When B1 PbS is calculated with DFT (PBE), the average volume per atom is 27 Å³ per atom. When it is measured, the volume is 25.91 Å³/atom (150 K, diffraction).
We ran PET-OMAD-S (machine-learned potential) on AsBi3Nb2Ta2 in C2 and found that its average volume per atom is 21 Å³ per atom.
When ZrNiCu in P-62m (+1.5% uniaxial strain along [1-100]) is calculated with r2SCAN meta-GGA, the average volume per atom is 15 Å³ per atom.
We ran r2SCAN meta-GGA on Sn3Si5 in Cmm2 and found that its average volume per atom is 25 Å³ per atom.
When Al2CoNi in P21 (uniaxial strain ∥ [100]: -1%) is calculated with DFT (PBEsol), the average volume per atom is 12 Å³ per atom.
When AuGaSeTe in R3m (biaxially strained by +0.5% in the (0001) plane) is calculated with DFT (PBEsol), the average volume per atom is 27 Å³ per atom.
When hcp Pt in P63/mmc is calculated with DFT (PBE), the average volume per atom is 16 Å³ per atom. Experimentally, Pt (Fm-3m) has a volume of 15.09 Å³/atom (diffraction).
When AlAsGaN in P3m1 (biaxially strained by -1.6% in the (0001) plane) is calculated with PET-MAD-S 1.6 (machine-learned potential), the average volume per atom is 16 Å³ per atom.